Calculated properties

compound, symmetry, case, method, remark, result, observed
BaAg2Ga(11-20) surface, R-3m, 9.1 Å thick, optB88-vdW, -, "near-Fermi-level density of states (DOS, window half-width ≈ 0.2 eV) 0.722 states/eV per atom", -
SiGe3O8, C2, "aluminum-on-silicon substitution, 1-in-4 replacement", PBEsol, -, substitution energy E_sub 2.80 eV, -
SnGeSb4Se8, -, 2D slab, r²SCAN, -, IP 5.22 eV, -
MnP-type IrSi(1 0 0) surface, Pnma, 8.4 Å thick, LDA, -, work function Φ 5.09 eV, IrSi (Pnma): work function = 5.08 eV (photoemission in UHV)
BaAgAs, P63/mmc, -, MACE-MPA-0 (machine-learned potential), -, volume 28.3 Å^3/atom, volume = 27.32 Å³/atom (diffraction)
rhombohedral BiFeO3, R3c, "Ti substituting for Fe, 1 in 6", r²SCAN, "doubtful: the moment doesn't fit the electron count, so bands are partly filled on this k-mesh", calculated maximum bandgap in the neighbourhood of the Fermi energy 1.738 eV; calculated HOMO-LUMO gap 0.000 eV, -
NbW2Mo2, Fmm2, -, AM05, -, "near-Fermi-level density of states (DOS, window half-width ≈ 0.2 eV) 0.471 states/eV per atom", -
CdHgSeTe(11-20) surface, R3m, 6.7 Å thick, HSE06+D3(BJ), -, electron affinity (EA) 4.04 eV, -
CdHfO3, R3c, "neutral vacancy on the oxygen sublattice, 70-atom cell, μi = μi(pure element)", PBE, doubtful: it includes the strain energy of another functional's geometry, defect formation enthalpy ΔHf 4.36 eV, -
Pt3Au(0 0 1) surface, C2/c, 6.9 Å thick, PBE, -, work function Φ 5.79 eV, -
Lu2S3(0001) surface, R-3c, 12.0 Å thick, MACE-MPA-0 (machine-learned potential), -, γ_surf 0.36 J m⁻², -
Hf2SeS3, -, sheet, TPSS, doubtful: it includes the strain energy of another functional's geometry, enthalpy of formation -1.57 eV atom⁻¹, -